Simulation summary

Within GGA-PBE, the (100) surface of HfTi5N6 [C2/m] (12.9 Å film) is found to have a theoretical bandgap energy of 0.0 eV.

ordered Hf0.5Ti0.5O2 [No. 11] was studied in r²SCAN, where its theoretical bandgap energy equals 3.3 eV. When Hf0.5Ti0.5O2 (orthorhombic, Pbcn) is measured, the optical gap is 3.42 eV (film, annealed, indirect allowed transition, XPS Hf:Ti 0.38:0.62, optical absorption).

The (11-20) surface plane of CdHgSSe [No. 160] (film thickness 6.3 Å) was studied in HSEsol, where its theoretical bandgap energy equals 2.1 eV.

Within r2SCAN0, InN is found to have a theoretical bandgap energy of 1.4 eV. When it is measured, the band gap is 0.7 eV (photoluminescence).

The (10-10) surface plane of ZnO (film thickness 11.2 Å) was studied in GGA-PBE, where its theoretical bandgap energy equals 0.9 eV. As measured, bulk ZnO (P63mc) has a band gap of 3.3 eV (298 K).

Within HSE06, the (1 0 0) surface plane of RuSeTe [No. 31] (film thickness 9.8 Å) (remark: doubtful: the step to a band edge, which was taken from another method's bands, may not hold here) is found to have a theoretical bandgap energy of 0.7 eV.

A sheet of SnZnSSe [No. 160] (thickness of 2 layers) was studied in rVV10, where its theoretical bandgap energy equals 1.2 eV.

Within HSE06@PBE, the (100) surface of KLaHf2O6 [I-42m] (11.4 Å film) is found to have a theoretical bandgap energy of 5.5 eV.

The (11-20) surface plane of InAlO3 [No. 161] (film thickness 5.2 Å) was studied in PBE+D3, where its theoretical bandgap energy equals 1.5 eV.

Within HSE06@PBE, Ga3P2As [I-4m2] is found to have a theoretical bandgap energy of 2.1 eV.

IrSbS [No. 31] was studied in HSE06@PBE, where its theoretical bandgap energy equals 1.2 eV.

Within HSE06@PBE, ordered In0.75Ga0.25Se [No. 8] is found to have a theoretical bandgap energy of 0.9 eV.

BaPbTi2O6 [Amm2] was studied in HSE06, where its theoretical bandgap energy equals 3.9 eV.

Within HSEsol, In4AlGaAs6 [No. 8] is found to have a theoretical bandgap energy of 0.7 eV.

The (110) surface of PtAl [P4/mmm] (13.5 Å film) was studied in GGA-PBEsol, where its theoretical bandgap energy equals 0.0 eV. As measured, bulk PtAl (P213) has a band gap of 0 eV (a metal, no gap).

wurtzite InP was studied in HSE06@PBE, where its theoretical bandgap energy equals 1.3 eV. Experimentally, InP (P63mc) has a band gap of 1.42 eV (nanostructure, 300 K, photoluminescence).